DFT results

When tetragonal Al$_{6}$NbTi (P4/mmm) is calculated with DFT-PBEsol, the electronic DOS in a window of about ±0.4 eV centered on the Fermi energy is 0.583 states/eV per atom and the ΔH$_{mix}$ relative to TiAl$_{3}$ (Pm$\bar{3}$m) and NbAl$_{3}$ (Pm$\bar{3}$m) is -0.235 meV atom⁻¹.

When orthorhombic BiMoO$_{4}$ (Pnc2) is calculated with v2-sregTM, the near-E$_{F}$ spin polarization is 78.38 % and the maximum atom-resolved spin moment is 0.775 μ_B.

When the monoclinic Ga$_{2}$CuSc$_{2}$ (010) surface (C2/m) (4.1-Å-thick slab) is calculated with DFT-HSE06, the calculated E$_{g}$ is 0.00 eV.

We ran DFT-PBEsol on the orthorhombic SnGe$_{2}$ (001) surface (Imma) (H-terminated 6.0 Å slab) and found that its ionization energy is 4.42 eV.

When the orthorhombic SnMnCs$_{2}$Te$_{4}$ (001) surface (Fddd) (12.7-Å-thick slab) is calculated with DFT-HSE06, the maximum atom-resolved spin moment is 4.535 μ_B.

We ran DFT-HSE06 on the monoclinic Al$_{2}$Ca$_{3}$Ge$_{4}$ (110) surface (C2/m) (7.7-Å-thick slab) (remark: doubtful) and found that its E$_{vac}$ − E$_{F}$ is 3.37 eV.

When the rhombohedral SnBaO$_{3}$ (11$\bar{2}$0) surface (R$\bar{3}$) (5.7-Å-thick slab) is calculated with r2SCAN+D3(BJ), the EA is 2.61 eV. Experiment gives SnBaO3 (Pm-3m) an electron affinity of 3.91 eV.

We ran DFT-PBEsol on a substitutional boron impurity at the gallium site (B$_{Ga}$) in delafossite GaAgO$_{2}$ (R$\bar{3}$m) (site fraction 1/7) and found that its calculated max. energy gap near E$_{F}$ is 0.581 eV and its calculated gap between the highest occupied and lowest unoccupied levels is 0.581 eV. In experiments on undoped GaAgO2 (R-3m), the optical gap is 2.38 eV (optical onset).